Computed values

When Mg1 Se2 Zn1 in P-4m2, #115 (+2.25% biaxial strain in the (001) plane, other dimensions held) is calculated with DFT-r2SCAN, the computed band gap is 2.21 eV.
We ran DSH on CdSn2I6 in C2/m and found that its computed band gap is 2.65 eV.
When La1 O3 Sc1 in P-6m2, #187 is calculated with DD-r²SCANH+SOC, the computed band gap is 4.10 eV. Experimentally, La1 O3 Sc1 (Pnma) has a band gap of 6.0 eV (onset of optical conductivity).
When Al5 As3 In2 Sb4 in R3m, #160 is calculated with DFT-HSE06, the computed band gap is 1.02 eV.
When Ga3Sb2As in P-1 is calculated with DFT-HSE06, the computed band gap is 0.59 eV.
We ran r²SCAN-L on tetragonal SrCuO<sub>2</sub> and found that its computed band gap is 0.00 eV. In the lab, SrCuO2 (Cmcm) shows an optical gap of 1.42 eV (roughly, for light polarised along the Cu–O chains, at 300 K, by optical absorption and photoreflectance, on a single crystal).
When HfSnTiSe6 in Cm is calculated with HSE06+D3(BJ), the computed band gap is 0.59 eV.
When Ge1 Ni1 Zn1 in Pmmm, #47 is calculated with AM05, the computed band gap is 0.00 eV.
When As1 Ga5 P1 Sb3 in Imm2, #44 is calculated with DFT-HSE06, the computed band gap is 0.91 eV.
We ran DD-PBE0 on Cs1 In2 Rb1 Se4 in P-6m2, #187 (on the lattice of RbCsSc2Se4) and found that its computed band gap is 2.27 eV.
When B2 Co2 Ta1 in I4/mmm, #139 (-2.25% biaxial strain in the (110) plane) is calculated with HSE03, the computed band gap is 0.00 eV.
When F1 N1 Pb1 Sn1 Sr6 in F-43m, #216 (on the lattice of Ca6SnPbNF) is calculated with B3LYP, the computed band gap is 0.46 eV.
We ran DFT (LDA) on Hg4 S3 Se1 in I4/mmm, #139 and found that its computed band gap is 0.00 eV.
We ran HISS on As1 Cd1 Ge2 P3 Zn1 in P1, #1 and found that its computed band gap is 1.93 eV.
When Al1 As1 Se1 Zn1 in R3m, #160 (-0.5% biaxial strain in the (0001) plane) is calculated with DFT-HSE06, the computed band gap is 2.46 eV.
When Cd1 Ge1 In2 O6 in R-3, #148 is calculated with M06, the computed band gap is 3.02 eV.